Simulation summary

Calculations on AlB7N8 (space group Cmm2) with PBE+D3(BJ) yield a cell volume per atom of 9.4 Å^3/atom.
Calculations on Ga2AlSb3 (space group I-4m2) with CHGNet 0.3.0 (machine-learned potential) yield a cell volume per atom of 29.8 Å^3/atom.
Calculations on HfGeCSi (space group P3m1) with DFT (PBEsol) yield a cell volume per atom of 17.7 Å^3/atom.
Calculations on ZnPbTe2 (space group R-3m) (at 2 gigapascals) with r2SCAN meta-GGA yield a cell volume per atom of 27.7 Å^3/atom.
Calculations on PbLiSc4 (space group P-6m2) with SevenNet-0 (machine-learned potential) yield a cell volume per atom of 23.5 Å^3/atom.
Calculations on wurtzite MgO (space group P63mc) with PBEsol+U yield a cell volume per atom of 11.8 Å^3/atom. Measurements on MgO (Fm-3m) find a volume of 9.35 Å³/atom (300 K, diffraction).
With PBE+D3, we obtain for ordered Al0.75In0.25As (space group P-43m) (uniaxial strain ε = -0.5% along [110]) a cell volume per atom of 24.3 Å^3/atom.
With MACE-MPA-0+D3(BJ) (machine-learned potential), we obtain for In2SeS (space group P3m1) a cell volume per atom of 28.7 Å^3/atom.
Calculations on ordered In0.75Ga0.25P0.75As0.25 (space group Amm2) with DFT (PBE) yield a cell volume per atom of 26.0 Å^3/atom.
Calculations on TlYO3 (space group R32) with DFT (PBE) yield a cell volume per atom of 15.0 Å^3/atom.
Calculations on platinum(II) sulfide (PtS) (space group P42/mmc) (-3% biaxial strain parallel to (100)) with MACE-MPA-0 (machine-learned potential) yield a cell volume per atom of 18.5 Å^3/atom. Measurements on unstrained PtS (P42/mmc) find a volume of 18.36 Å³/atom (diffraction).
Calculations on Si2CGe (space group Pmn21) with PET-OMAD-S (machine-learned potential) yield a cell volume per atom of 14.7 Å^3/atom.
Calculations on Pb2Al2MnRe (space group P-4m2) with DFT (PBEsol) yield a cell volume per atom of 19.0 Å^3/atom.
Calculations on Ba4CaZr5O15 (space group Cmmm) with r2SCAN meta-GGA yield a cell volume per atom of 14.7 Å^3/atom.
With DFT (PBEsol), we obtain for SrVBi2 (space group I4/mmm) (-1% biaxial strain in the (001) plane) a cell volume per atom of 28.7 Å^3/atom.
With DFT (PBE), we obtain for titanium aluminide (TiAl) (space group P-6m2) a cell volume per atom of 16.7 Å^3/atom.